## Ti<sub>4</sub>BN<sub>3</sub> (space group Pm-3m)
PBEsol results
Poisson's ratio (Hill average): 0.219
longitudinal speed of sound in a polycrystal: 9.957 km/s
transverse speed of sound in a polycrystal: 5.975 km/s
elastic Debye temperature: 924.0 K

## TiRh<sub>3</sub> (space group Pm-3m), uniaxial strain ε = +1.5% along [001]
HSE06 results
volume: 13.8 Å³/atom
expt.: unstrained TiRh3 (Pm-3m): volume = 13.96 Å³/atom (diffraction)

## SiGe<sub>3</sub>N<sub>4</sub> (space group Pm)
r2SCAN results
static dielectric constant: 9.4

## IrSi<sub>2</sub> (space group P-62m)
HSE06 results
calculated band gap: 0.00 eV

## In<sub>6</sub>NP<sub>2</sub>As<sub>3</sub> (space group P3m1), +2% (0001) biaxial strain
PET-OMAD-S (machine-learned potential) results
lowest optical phonon at the zone centre (negative if imaginary): 28.16 cm⁻¹

## Pb<sub>4</sub>P<sub>2</sub>IBr (space group P2/m)
PBEsol+SOC results
lowest optical phonon at the zone centre (negative if imaginary): 34.77 cm⁻¹

## Mg<sub>2</sub>CdZn<sub>3</sub>Te<sub>6</sub> (space group P3m1)
r2SCAN results
mean electron effective mass: 0.14 m_e

## TaNb<sub>3</sub>BiN<sub>3</sub> (space group Cm)
LDA results
formation energy: -0.91 eV/atom

## Hg<sub>2</sub>ZnSe<sub>3</sub> (space group P3m1), 4 GPa
HSE06 results
calculated smallest direct gap: 0.501 eV

## CdZnS<sub>2</sub> (space group P-4m2), 0.5 GPa
HSE06 results
calculated smallest direct gap: 2.586 eV

## Al4PAs3 (space group R3m), +1% biaxial strain in the (0001) plane
PET-OMAD-S (machine-learned potential) results
energy relative to the unstrained cell: 2.114 meV/atom
mean in-plane stress, positive in tension: 1.506 GPa

## CdHgSeTe (space group R3m)
PBEsol results
remark: without LO-TO splitting
highest zone-center phonon frequency: 171 cm-1

## BaSr2CaSeS3 (space group Pm)
PBEsol results
hole mass (harmonic mean over directions): 0.486 m_e
shear modulus (Hill average): 31.15 GPa
Young's modulus (Hill average): 77.52 GPa
highest zone-centre vibration of the computed cell: 243.0 cm⁻¹
energy of mixing from BaSr2CaSe4 and BaSr2CaS4 in the P2/m structure: 11.11 meV/atom
Poisson's ratio (Hill average): 0.244

## W<sub>2</sub>ZnO<sub>4</sub> (space group Fd-3m), -1.5% (111) biaxial strain
PET-MAD-S 1.6 (machine-learned potential) results
volume: 11.1 Å³/atom

## BaAcGaO4 (space group I4mm)
r2SCAN+D3(BJ) results
lowest optical phonon at the zone centre (negative if imaginary): 91.94 cm⁻¹
mean electronic relative permittivity: 4.306
long-wavelength refractive index (mean over directions): 2.075

## chalcopyrite AgAlS<sub>2</sub>, -1.2% (110) biaxial strain
PET-OMat-S (machine-learned potential) results
remark: without LO-TO splitting
highest zone-center phonon frequency: 428 cm-1

## YbOCl (space group R-3m), 4 GPa
LDA results
remark: 4f levels left out
calculated band gap: 4.27 eV

## Ti<sub>2</sub>MoRu<sub>9</sub> (space group P-3m1)
PET-MAD-S 1.6 (machine-learned potential) results
remark: without LO-TO splitting
highest zone-center phonon frequency: 234 cm-1

## KZrSbO<sub>5</sub> (space group C2/c)
PBEsol results
lowest optical phonon at the zone centre (negative if imaginary): 57.46 cm⁻¹
mean electronic relative permittivity: 3.921
long-wavelength refractive index (mean over directions): 1.980

## RuCuBi<sub>2</sub>O<sub>6</sub> (space group R3), 4 GPa
PBEsol results
remark: not the ground state
calculated band gap: 0.00 eV

## LaPtNiZn (space group R3m)
HSE06 results
calculated band gap: 0.00 eV

## NaInSe<sub>2</sub> (space group P-3m1), (0001) biaxial strain, ε<sub>∥</sub> = -3%, ε<sub>⊥</sub> = 0
r2SCAN results
mean distance to the nearest neighbour: 2.791 Å
shortest distance from In to its first shell of neighbours: 2.735 Å
longest distance from In to its first shell of neighbours: 2.735 Å

## SrYAgSe<sub>3</sub> (space group Cmcm)
HSE06 results
calculated band gap: 2.15 eV

## CdPt<sub>5</sub>P (space group P4/mmm)
HSE06 results
remark: without LO-TO splitting
highest zone-center phonon frequency: 328 cm-1